formula & symmetry & theory & bulk elastic modulus [GPa] & measured \\
\hline
CrFeCo$_2$ & Ama2, #40 & r²SCAN & 148 & - \\
KCaSb & P4/nmm, #129 & r2SCAN+rVV10 & 21 & - \\
Sn2(OH)Cl2F3 & C2/m & r2SCAN+rVV10 & 18 & - \\
SrZrN$_2$ & R-3m, #166 & r²SCAN & 162 & - \\
HgBe$_3$Te$_4$ & Pmn2$_1$, #31 & r2SCAN+rVV10 & 56 & - \\
MgTe (magnesium telluride) & P3m1, #156 & r2SCAN+rVV10 & 33 & - \\
MgPtSn & F-43m, #216 & r²SCAN & 103 & - \\
pyrite-type rhodium diselenide & - & r²SCAN & 123 & - \\
Al$_4$SiC$_4$ & Pmmn, #59 & LDA & 182 & Al4SiC4 (P63mc): bulk modulus 182 GPa (powder, 295 K, energy-dispersive synchrotron X-ray diffraction to 6 GPa) \\
Ti$_{11}$RuO$_{24}$ & C222, #21 & r2SCAN+U & 193 & - \\
BaNb$_2$O$_6$ (barium metaniobate) & P-31m, #162 & r²SCAN & 93 & - \\
CsSc$_{17}$Hf$_5$Se$_{24}$S$_{12}$ & P2/m, #10 & r2SCAN+rVV10 & 27 & - \\
VFe$_4$Co$_3$ & R-3m, #166 & r²SCAN & 188 & - \\
Gd$_7$ScSi$_6$O$_{24}$ & R3, #146 & r²SCAN & 100 & - \\
Ti$_7$N$_8$ & R3m, #160 & r²SCAN & 259 & - \\
AgAuSe & P2$_1$/m, #11 & r²SCAN & 44 & - \\
SrGeO$_3$ (strontium germanate) & P-1, #2 & r²SCAN & 72 & SrGeO3 (Pm-3m): bulk modulus 194 GPa (powder X-ray diffraction in a diamond anvil cell) \\
Mn3(PO4)2 & P21/c & r2SCAN+U & 90 & - \\
NiCo$_4$Te$_{10}$ & C2/m, #12 & PBEsol & 73 & - \\
Y$_6$Mg$_6$N$_4$Se$_7$Br$_2$F$_2$ & C2/m, #12 & r²SCAN & 74 & - \\
Zr$_5$PdGe$_2$ & Cmcm, #63 & r²SCAN & 125 & - \\
alpha-quartz-type beryllium fluoride & - & r2SCAN+rVV10 & 29 & BeF2 (amorphous): bulk modulus 19 GPa (adiabatic) \\
RbHf$_2$TaN$_4$ & P-6m2, #187 & r²SCAN & 178 & - \\
Ta$_{48}$Ge$_{15}$Sb & P1, #1 & r²SCAN & 211 & - \\
Ba4Sn3O10 & I4/mmm & r²SCAN & 133 & - \\
BaPd$_2$Pt$_6$HgSi$_8$ & P1, #1 & r²SCAN & 132 & - \\
Sc$_7$V$_9$O$_{24}$ & P1, #1 & r2SCAN+U & 196 & - \\
K2NaRuO5 & P31 & r²SCAN & 43 & - \\
ZnInGaO4 & R3m & r²SCAN & 181 & - \\
LiBiCuSbS$_4$ & Pmn2$_1$, #31 & r2SCAN+D4 & 43 & - \\
CuMn$_2$O$_4$ (copper manganite) & Imma, #74 & r2SCAN+U & 164 & CuMn2O4 (Fd-3m): bulk modulus 198 GPa \\
Ni$_6$GeB$_2$ & Immm, #71 & r²SCAN & 227 & - \\